First-principles data

Within HSE, MoRh6Ga (space group P4/mmm) (-1.2% uniaxial strain along [100]) is found to have a volume per atom of 14 Å³ per atom.
Within MACE-MPA-0 (machine-learned potential), Au2ZnO4 (space group I41/a) is found to have a volume per atom of 13 Å³ per atom.
Within PET-OMat-S (machine-learned potential), TlSmTe₂ (space group #166) is found to have a volume per atom of 36 Å³ per atom.
AlCd₂CuTe₄ (space group #121) was studied in AM05, where its volume per atom equals 31 Å³ per atom.
Within SevenNet-l3i5 (machine-learned potential), AgAuBa (space group #12) is found to have a volume per atom of 30 Å³ per atom.
Within GGA-PBEsol, Ni₃IrV₄ (space group #166) is found to have a volume per atom of 12 Å³ per atom.
Within r²SCAN, Sn₃Y (space group #123) is found to have a volume per atom of 26 Å³ per atom.
Within LDA, ordered PbS₀.₂₅Se₀.₅Te₀.₂₅ (space group #66) is found to have a volume per atom of 28 Å³ per atom.
Within MACE-MPA-0 (machine-learned potential), CuRhLu₂Ge₄ (space group #38) (-2% [010] uniaxial strain) is found to have a volume per atom of 18 Å³ per atom.
Na₂SeO₄ (space group #63) (-1.5% [010] uniaxial strain) was studied in GGA-PBEsol, where its volume per atom equals 14 Å³ per atom. Experiment gives unstrained Na2SeO4 (Fddd) a volume of 13.94 Å³/atom (diffraction).
CrPt2Cd (space group P4/mmm) was studied in SevenNet-l3i5 (machine-learned potential), where its volume per atom equals 16 Å³ per atom.
Within GGA-PBEsol, SnAlV₆ (space group #143) is found to have a volume per atom of 14 Å³ per atom.